Q: What does DFT-PBEsol give for CsCl-type PdIn?
A: The volume per atom is 17.1 Å3/atom.

Q: What does DFT-r2SCAN give for Ti3Pd2PtIn3 (#189) (uniaxial strain ε = +2.4% along [0001])?
A: The volume per atom is 17.7 Å3/atom.

Task: estimate the r²SCAN+rVV10 result for NaLi3Nb4O12 (#229).
Answer: volume per atom 12.1 Å3/atom

Task: estimate the PET-OMAD-S (machine-learned potential) result for zirconium orthogermanate (#125) (ε_biax = +2% in the (001) plane).
Answer: volume per atom 10.5 Å3/atom
In the lab, unstrained ZrGeO4 (I41/a) shows a volume of 10.41 Å³/atom (diffraction).

Q: What does DFT-HSE06 give for Pb6SSeTe4 (#8) (ε_biax = -2% in the (100) plane)?
A: The volume per atom is 31.5 Å3/atom.

Task: estimate the PET-OMAD-S (machine-learned potential) result for Al2Ti2O7 (#15) (uniaxial strain ε = +0.75% along [001]).
Answer: volume per atom 11.9 Å3/atom

Task: estimate the PET-OMat-S (machine-learned potential) result for Ag3NbS3Se (#160).
Answer: volume per atom 28.5 Å3/atom

Q: What does DFT-r2SCAN give for Ga5Au2SnSb (#44)?
A: The volume per atom is 22.1 Å3/atom.

Task: estimate the DFT-r2SCAN result for Co2AgS4 (#227) (at 2.5 gigapascals).
Answer: volume per atom 16.0 Å3/atom

Task: estimate the MACE-MPA-0 (machine-learned potential) result for Ba4Co (#221).
Answer: volume per atom 50.7 Å3/atom

Q: What does MACE-MPA-0+D3(BJ) (machine-learned potential) give for Hf4ZrS6Se4 (P3m1) (at 0.5 GPa)?
A: The volume per atom is 22.3 Å3/atom.

Q: What does MS1 give for Cu2SrSnSe4 (#121) (at 6 gigapascals)?
A: The volume per atom is 22.3 Å3/atom.

Task: estimate the DFT-PBEsol result for YSc3Pd8Cu4 (#71).
Answer: volume per atom 15.2 Å3/atom

Q: What does PET-OMat-S (machine-learned potential) give for RuSn2 (#140)?
A: The volume per atom is 20.1 Å3/atom.
Measurements on it find a volume of 19.37 Å³/atom (diffraction).

Q: What does AM05 give for LaTlSeTe (#160)?
A: The volume per atom is 34.3 Å3/atom.

Task: estimate the DFT-r2SCAN result for Pt5InGe (#123) (ε_biax = -0.75% in the (001) plane).
Answer: volume per atom 16.2 Å3/atom